β-Sn, P = 6 GPa; PW91; cell volume per atom 26.2 Å³/atom; vs experimental value: Sn (I41/amd) at ambient pressure: volume 27.05 Å³/atom (diffraction)
Sr$_{2}$NH (R$\bar{3}$m), +2.4% [11$\bar{2}$0] uniaxial strain; SevenNet-0+D3(BJ) (machine-learned potential); cell volume per atom 19.3 Å³/atom
θ-TaN (P$\bar{6}$m2), +4.5% [0001] uniaxial strain; r²SCAN+SOC; cell volume per atom 11.1 Å³/atom; vs experimental value: unstrained TaN (P-6m2): volume 10.78 Å³/atom (diffraction)
NaCl; DFT-PBEsol; cell volume per atom 22.1 Å³/atom; vs experimental value: volume 21.99 Å³/atom (293 K, diffraction)
Hg$_{2}$S (Pn$\bar{3}$m); DFT-PBEsol; cell volume per atom 35.2 Å³/atom
antifluorite Rb$_{2}$Se (Fm$\bar{3}$m), P = 0.5 GPa; DFT (r2SCAN); cell volume per atom 42.0 Å³/atom; vs experimental value: Rb2Se (Fm-3m) at ambient pressure: volume 42.97 Å³/atom (diffraction)
B2 AuZn; DFT-PBE; cell volume per atom 16.2 Å³/atom; vs experimental value: volume 16.23 Å³/atom (diffraction)
Cd$_{2}$ZnSe$_{3}$ (I$\bar{4}$m2); PET-OMAD-S (machine-learned potential); cell volume per atom 26.1 Å³/atom